First-principles data

Within LDA, orthorhombic Pb4SeS2Te (Cmmm, orthorhombic) is found to have a G_VRH of 33.83 GPa, a Young's modulus E in the Hill approximation of 85.15 GPa, a highest Gamma-point phonon wavenumber of the calculated cell of 196.5 cm^-1, a Hill-averaged Poisson ratio of 0.259, a longitudinal wave speed c_L in a polycrystal of 3.511 km/s and a v_t (polycrystal) of 2.004 km/s. In the lab, AgIn2 (I4/mcm) shows a volume of 22.17 Å³/atom (diffraction). hexagonal AgIn2 (P6_3/mmc, hexagonal) was studied in vdW-DF3-opt2, where its volume per atom equals 23 Å³ per atom. Within PBEsol, orthorhombic CaCu2GeS4 (I222, orthorhombic) is found to have a bulk modulus of 67 GPa. rhombohedral Al7PAs6 (R3m, rhombohedral) was studied in GFN1-xTB (tight binding), where its volume per atom equals 22 Å³ per atom. Within SOGGA, LaAu2Cd2 (I4/mmm) is found to have a DOS within ~0.2 eV of E_F of 0.501 states/eV per atom. Within SevenNet-l3i5 (machine-learned potential), rhombohedral SrCdO2 (R-3m, rhombohedral) is found to have a G_VRH of 32.25 GPa, a Young's modulus E in the Hill approximation of 86.73 GPa, an elastic tensor component C11 of 145.7 GPa, an elastic tensor component C12 of 77.56 GPa, an elastic tensor component C13 of 60.86 GPa and an elastic tensor component C33 of 148.4 GPa. Within r2SCAN, BaLaIn2 (P4/mmm) is found to have a volume per atom of 35 Å³ per atom. Within LDA, orthorhombic WAu (Cmme, orthorhombic) (in the NbAu lattice) is found to have a theoretical E_gap of 0.0 eV. Within PBEsol, tetragonal Zr4FeCo (I422, tetragonal) is found to have a DOS within ~0.4 eV of E_F of 1.089 states/eV per atom. rhombohedral LaScS2 (R3m, rhombohedral) was studied in rSCAN, where its volume per atom equals 22 Å³ per atom. Hf2ZrGa3 (Cmmm) was studied in PBEsol, where its min. optical phonon freq. at Γ (imag. as negative) equals 111.1 cm^-1. Within r2SCAN, rhombohedral CdHfN2 (R-3m, rhombohedral) is found to have a volume per atom of 13 Å³ per atom. Within MACE-MPA-0 (machine-learned potential), tetragonal BaRuSb (P4/nmm, tetragonal) is found to have a bulk modulus of 33 GPa. Within r2SCAN, tetragonal Ga2AlBAs4 (P-42m, tetragonal) is found to have a v_t (polycrystal) of 3.414 km/s and an elastic Debye temperature θ_D of 412.3 K. Within r²SCAN+rVV10, Zr4TaAl (Amm2) is found to have a volume per atom of 21 Å³ per atom. Within PBEsol, tetragonal ordered Mg0.5Hg0.5Te (P-4m2, tetragonal) ((001) plane strained biaxially by +0.5%) is found to have a volume per atom of 34 Å³ per atom.